crystal	space group	system	functional	result	observed
HfTi3O8	P2/m	-	DFT (PBE)	cell volume per atom 11.2 Å³/atom	-
AlGaAs2	Pmn21	-	GFN1-xTB (tight binding)	total energy with respect to the P3m1-ordered phase -1.088 meV per atom	-
trigonal Te	P3121	-	PBE+rVV10L	cell volume per atom 33.4 Å³/atom	volume = 34.00 Å³/atom (diffraction)
Al13Os4	C2/m	+1.5% strain applied along the [100] axis	PW91	theoretical Eg 0.00 eV	unstrained Al13Os4 (C2/m): band gap = 0 eV (a metal, no gap)
cubic Laves phase NaAu2	-	-	DFT (PBEsol)	formation energy -0.32 eV atom⁻¹	-
InTe	P63/mmc	-	DFT-LDA	cell volume per atom 33.6 Å³/atom	InTe (Fm-3m): volume = 29.22 Å³/atom (diffraction)
KCuH2O2	C2	at 10 GPa	PW91	conduction-band effective mass 0.70 mₑ	-
FePt2Co	P4/mmm	-	DFT-LDA	theoretical Eg 0.00 eV	-
CdZnAsCl	P3m1	-	optB88-vdW	formation energy -0.53 eV atom⁻¹	-
TaSnTe4	P2/m	-	PBE+D3(BJ)	cell volume per atom 29.3 Å³/atom	-
2H-SiC	P63mc	-0.75% biaxial strain in the (0001) plane	GFN1-xTB (tight binding)	lowest zone-centre optic mode frequency (negative when imaginary) 233.9 1/cm	-
SnSi2O6	C2	-	MACE-MPA-0 (machine-learned potential)	cell volume per atom 14.9 Å³/atom	-
GaBP2	P-3m1	-	r²SCAN+rVV10	D(E) averaged from about 0.2 eV below to about 0.2 eV above EF 0.283 states/eV per atom	-
RuMoN2	R-3m	-	PET-OMat-S (machine-learned potential)	compression modulus 300 GPa	-
MgZnHgTe3	C222	-	PET-MAD-S 1.6 (machine-learned potential)	VRH shear modulus G 16.05 GPa; VRH Young's modulus 42.55 GPa; highest Γ-point phonon frequency of the simulation cell 274.6 1/cm; total energy with respect to the Imm2-ordered phase 0.571 meV per atom	-
CuAlBr4	Cmmm	-	PBE+D3(BJ)	theoretical minimum direct energy gap 0.522 eV	CuAlBr4 (P-42c): optical gap = 4.39 eV (powder, diffuse reflectance onset)
Al5PAs4	Cm	-	MACE-MPA-0 (machine-learned potential)	θD from elastic constants 386.4 K	-
NaLiNi2O4	C2/m	biaxial ε∥ = -1%, (001) plane	PET-OMat-S (machine-learned potential)	elastic strain energy 1.546 meV per atom; average in-plane normal stress (+ tensile, − compressive) -2.648 GPa	-
RbGaCuAs2	P-4m2	under an applied pressure of 8 GPa	DFT-LDA	cell volume per atom 21.8 Å³/atom	-
HfVO4	P21	+3% biaxial strain in the (010) plane, other dimensions held	DFT (PBE)	mean nearest-neighbour distance 1.911 Å; minimum first-shell coordination distance d_min of V 1.774 Å; longest V bond length in the first coordination shell 2.279 Å	-
Ni2AsSb	P-6m2	+3% strain along the [11-20] axis, no transverse cell relaxation	DFT (PBEsol)	D(E) averaged from about 0.2 eV below to about 0.2 eV above EF 0.585 states/eV per atom; ⟨vF⟩ 5.489 10⁵ m/s; elastic strain energy 8.591 meV per atom; stress along the uniaxial loading direction (positive for tension) 5.633 GPa	-
zinc-blende SiGe	F-43m	-	PET-OMAD-S (machine-learned potential)	formation energy 0.01 eV atom⁻¹	-
ZrNbN2	P4/mmm	-	revPBE	cell volume per atom 11.6 Å³/atom	-
AuIn	P4/mmm	+3% uniaxial strain along [001], other dimensions held	revPBE+D3(BJ)	D(E) averaged from about 0.2 eV below to about 0.2 eV above EF 0.296 states/eV per atom; elastic strain energy 9.235 meV per atom; stress along the uniaxial loading direction (positive for tension) 4.448 GPa	-
rock-salt ScN	Fm-3m	-3% biaxial strain in the (001) plane, other dimensions held	DFT (PBEsol)	lowest zone-centre optic mode frequency (negative when imaginary) 276.5 1/cm	-
Bi2AuAlSe5	P3m1	lattice fixed to that of Y2AuAlSe5	rev-vdW-DF2	mean nearest-neighbour distance 2.767 Å; ⟨d⟩ from the Bi site to its 6 NNs 2.973 Å	-
NiAs-type MnSe	-	biaxial ε∥ = +1%, (0001) plane	r2SCAN meta-GGA	largest on-site spin moment 4.298 μB	-
TiFe2Pd	P4mm	-	DFT (PBE)	theoretical Eg 0.00 eV	-
Sn3MgO4	Amm2	+1.6% biaxial strain in the (001) plane	PBE+D3(BJ)	cell volume per atom 17.6 Å³/atom	-
Fe4CoMnNi2	P4/mmm	-	DFT (PBE)	formation energy 0.07 eV atom⁻¹	-
Zn4S3O	P-43m	-	DFT (PBE)	a-axis length 5.241 Å; mass density 4.310 g/cc; mean nearest-neighbour distance 2.176 Å	-
InB3P2Sb2	R3m	-	SevenNet-0 (machine-learned potential)	VRH shear modulus G 27.80 GPa; VRH Young's modulus 75.35 GPa; C11 122.1 GPa; C12 58.44 GPa; C13 63.40 GPa; C33 180.9 GPa	-